Simulation summary

## MoB [I41/amd], -2.4% biaxial strain in the (001) plane, other dimensions held
DFT-LDA results
average of the two in-plane principal stresses (tension taken as positive): -22.18 GPa

## Li₂ClF [P4/mmm]
GW (G0W0 from PBE) results
calculated minimum direct band gap: 9.784 eV

## CaPbTi2O6 [P4/mmm], on the lattice of CaPbHf2O6
GGA-PBEsol results
mean nearest-neighbor separation: 2.193 Å
mean Ti-site bond distance (CN = 6): 2.042 Å

## Li₂IrMoO₆ [R3]
PET-OMat-S (machine-learned potential) results
remark: without LO-TO splitting
highest optical phonon frequency at Γ: 789 cm^-1

## CdZn₂SSe₂ [Cm]
GGA-PBE results
lattice parameter a: 13.57 Å
lattice constant b: 4.065 Å
c: 5.797 Å
crystal density: 4.966 g/cm3
mean nearest-neighbor separation: 2.440 Å
cell angle beta (conventional cell): 115.0 deg

## ordered AlP₀.₅Sb₀.₅ [R3m], -3% uniaxial strain along [0001], other dimensions held
PET-MAD-S 1.6+D3(BJ) (machine-learned potential) results
E(ε) − E(0): 9.328 meV/atom
σ (uniaxial, tension positive): -4.133 GPa

## AgCoO₂ [R-3m]
r²SCAN results
cell volume per atom: 10.3 Å^3/atom

## Mn₂TiSnO₆ [R3]
PBE+U results
maximum site-projected spin moment: 4.487 μ_B

## MgNiTi₄O₈ [F-43m]
GGA-PBE results
remark: doubtful: it includes the strain energy of another functional's geometry
heat of formation: -2.56 eV per atom

## La2MoO6 [P-31m]
vdW-DF-C09 results
heat of formation: -2.80 eV per atom

## SnCl₄ [P2/c]
vdW-DF-cx results
remark: doubtful
hole effective mass (harmonic mean over directions): 1.568 m_0

## TaNbSe₅ [Pm]
r²SCAN results
mean density of states in a window of roughly ±0.2 eV centred on E_F: 0.587 states/eV per atom

## NbTa₂MoC₄ [Cmm2]
rSCAN results
mean density of states in a window of roughly ±0.2 eV centred on E_F: 0.674 states/eV per atom

## FeRu [Pm-3m]
MS2 results
remark: doubtful: it includes the strain energy of another functional's geometry
heat of formation: 0.10 eV per atom

## ordered In₀.₂Ga₀.₈P [R3m], at 1.5 GPa
PBE0 results
calculated minimum direct band gap: 2.778 eV

## KGdSeTe [R3m], +2.25% biaxial strain in the (0001) plane
GGA-PBE results
lattice parameter a: 4.494 Å
c: 23.55 Å
crystal density: 4.872 g/cm3
mean nearest-neighbor separation: 3.129 Å
minimum first-shell coordination distance d_min of Gd: 2.974 Å
longest Gd–neighbour distance in the first coordination sphere: 3.143 Å

## Ba2SbNbO6 [P4/mmm]
GGA-PBEsol results
heat of formation: -2.49 eV per atom

## Cd₃F₂Br₂Cl₂ [Fmmm], -1% uniaxial strain along [010]
revPBE+D3 results
cell volume per atom: 29.7 Å^3/atom

## Ba5Ta2V2O15 [P-3m1]
PBE+U results
maximum site-projected spin moment: 0.000 μ_B

## Sn₇ZnO₈ [Cm], +1% uniaxial strain along [100]
DFT-LDA results
average electron effective mass: 0.46 m_0

## Cu₃NbSe₃S [R3m], +2% biaxial strain in the (11-20) plane, other dimensions held
r²SCAN results
remark: doubtful
average electron effective mass: 1.11 m_0

## ordered Ga₀.₂In₀.₈N [R3m]
PET-OMat-S (machine-learned potential) results
cell volume per atom: 15.2 Å^3/atom

## InAlS₃ [P6₃/mmc]
PET-OMAD-S (machine-learned potential) results
single-crystal elastic constant C44: 43.11 GPa
ν_H: 0.337
longitudinal wave speed c_L in a polycrystal: 5.632 km/s
S-wave velocity of the polycrystalline material: 2.796 km/s
θ_D from elastic constants: 341.7 K

## Ag₃Cu₃SnP [Pmm2]
GGA-PBE results
heat of formation: 0.12 eV per atom

## BiSbS₃, 2D slab, +6% biaxial strain in its plane
SCAN results
EA: 5.98 eV

## Au3Cl2Br [I4/mmm]
r²SCAN results
remark: doubtful: it includes the strain energy of another functional's geometry
heat of formation: 0.08 eV per atom

## ordered MoS₁.₅Se₀.₅, 2D slab, +1% biaxial strain in its plane
GFN1-xTB (tight binding) results
average electron effective mass: 0.54 m_0

## ordered Ba₀.₅Sr₀.₅HfO₃ [Fm-3m]
r2SCAN0 results
remark: doubtful: it includes the strain energy of another functional's geometry
total energy minus that of the P4/mmm configuration in which 33% of pairs are unlike: 4.634 meV/atom

## Sn5C4Ge [R3m]
PET-MAD-S 1.6 (machine-learned potential) results
Hill shear modulus: 53.99 GPa
modulus of elasticity (Hill average): 138.5 GPa
single-crystal elastic constant C11: 187.7 GPa
single-crystal elastic constant C12: 63.91 GPa
single-crystal elastic constant C13: 59.38 GPa
single-crystal elastic constant C33: 215.2 GPa

## KHfAsCl₂ [P-6m2]
r²SCAN results
remark: doubtful: it includes the strain energy of another functional's geometry
heat of formation: -1.56 eV per atom

## diamond cubic Si [Fd-3m]
GGA-PBEsol results
calculated minimum direct band gap: 2.519 eV
lab value: smallest direct gap 3.37 eV (0 K, at Gamma point)

## WSSe [P3m1], +1.5% uniaxial strain along [11-20]
HSE06@PBE results
calculated energy gap: 1.11 eV
lab value: WSSe (P3m1): optical gap 1.9 eV (film, 1 layer, 0 K, photoluminescence)